Simulation summary

| formula | symmetry | case | method | remark | ΔH<sub>f</sub> [eV atom⁻¹] | lab value |
|---|---|---|---|---|---|---|
| Ga<sub>3</sub>In<sub>3</sub>Sb<sub>5</sub>As | Cm | - | optB88-vdW | doubtful: it includes the strain energy of another functional's geometry | -0.1 | - |
| NbTi<sub>4</sub>C<sub>2</sub>N<sub>3</sub> | R3m | - | GGA-PBEsol | - | -1.4 | - |
| cesium monofluorophosphate | Pnma | - | LAK | doubtful: it includes the strain energy of another functional's geometry | -2.7 | - |
| ZrHfS<sub>4</sub> | C2/m | two-dimensional structure, 1L nanosheet | PET-OMAD-S (machine-learned potential) | doubtful: it includes the strain energy of another functional's geometry | -1.6 | - |
| Cu<sub>2</sub>Pt | P2<sub>1</sub>/m | - | MACE-MPA-0 (machine-learned potential) | - | -0.1 | - |
| Ba2ZrTiO6 | Fm-3m | - | r²SCAN | - | -3.5 | - |
| Ga<sub>6</sub>P<sub>3</sub>Sb<sub>2</sub>As | C2 | - | r2SCAN+SOC | doubtful: it includes the strain energy of another functional's geometry | -0.4 | - |
| indium oxide | C2/m | - | SevenNet-l3i5 (machine-learned potential) | - | -1.5 | In2O3 (C-M2O3 type, Ia-3): formation enthalpy -926 kJ/mol (298 K) |
| γ-TiCu | P4/nmm | - | LDA | doubtful: it includes the strain energy of another functional's geometry | -0.2 | formation enthalpy -22.25 kJ/mol, or -0.1153 eV/atom (calorimetry) |
| MoSeTe | P3m1 | - | optB88-vdW | doubtful: it includes the strain energy of another functional's geometry | -0.4 | - |
| Li2AgAl | F-43m | - | GGA-PBEsol | - | -0.2 | - |
| Sb<sub>4</sub>SeTe<sub>5</sub> | P2/m | - | MACE-MPA-0+D3(BJ) (machine-learned potential) | - | -0.2 | - |
| SnSi<sub>7</sub>C<sub>8</sub> | R3m | - | GGA-PBEsol | - | -0.1 | - |
| AgLiSe | P2<sub>1</sub> | - | vdW-DF-cx | doubtful: it includes the strain energy of another functional's geometry | -0.6 | - |
| PdMnSi | P-62m | - | LDA | - | -0.4 | - |
| SnBiSbTe4 | R3m | - | revTPSS | doubtful: it includes the strain energy of another functional's geometry | -0.2 | - |
| sodium bismuth sulfide | Fdd2 | - | GGA-PBEsol | - | -0.8 | - |
| GeSi3 | Fmm2 | - | GGA-PBEsol | - | 0.1 | - |
| B2S2Te | P-3m1 | sheet, 1 layer | PBE+D3(BJ) | - | 0.1 | - |
| NbZr<sub>2</sub>C<sub>2</sub>N | P-3m1 | - | r2SCAN+SOC | doubtful: it includes the strain energy of another functional's geometry | -1.3 | - |
| InVO4 | Cmcm | - | GGA-PBE | doubtful: it includes the strain energy of another functional's geometry | -2.0 | - |
| MgZn2In2O6 | R3m | - | r2SCAN+rVV10 | doubtful: it includes the strain energy of another functional's geometry | -2.0 | - |
| ZnMg<sub>3</sub>S<sub>4</sub> | R-3m | - | GGA-PBEsol | - | -1.2 | - |
| NbTi<sub>3</sub> | I4/mmm | - | GGA-PBE | - | 0.1 | - |
| Sn<sub>2</sub>Ag<sub>2</sub>CuCo<sub>3</sub> | Pmm2 | - | GGA-PBEsol | - | 0.2 | - |
| W<sub>3</sub>NbTa<sub>2</sub>C<sub>5</sub> | P1 | - | r²SCAN | - | -0.3 | - |
| hafnium silicate | P6<sub>3</sub>mc | - | GGA-PBE | - | -3.0 | HfSiO4 (hafnon (zircon structure), I41/amd): formation enthalpy -2050.6 kJ/mol (298 K, drop solution calorimetry) |
| LaTiO3 | I4/mcm | - | GGA-PBE | - | -3.2 | - |
| TiSc<sub>2</sub>SiO<sub>7</sub> | Cm | - | revTPSS | doubtful: it includes the strain energy of another functional's geometry | -3.2 | - |
| WTaS<sub>4</sub> | P-3m1 | - | r²SCAN | doubtful: it includes the strain energy of another functional's geometry | -1.1 | - |
| IrWO<sub>4</sub> | Cmmm | - | GGA-PBE | - | -1.4 | - |
| CdI2-type rhodium ditelluride | - | - | r²SCAN | - | -0.4 | - |